First-principles data

CaNiGa6 (#123) was studied in PBEsol, where its average volume per atom equals 17.4 Å3/atom.
Within SCAN+rVV10, Al2S3 (aluminium sulphide) (#109) is found to have an average volume per atom of 23.4 Å3/atom.
GaAlPSb (#25) ((010) biaxial strain, ε = +2%) was studied in PBEsol, where its average volume per atom equals 25.0 Å3/atom.
C40 vanadium disilicide (+1.2% strain applied along the [11-20] axis) was studied in CHGNet 0.3.0 (machine-learned potential), where its average volume per atom equals 12.8 Å3/atom. Experimentally, unstrained VSi2 (P6422) has a volume of 12.82 Å³/atom (diffraction).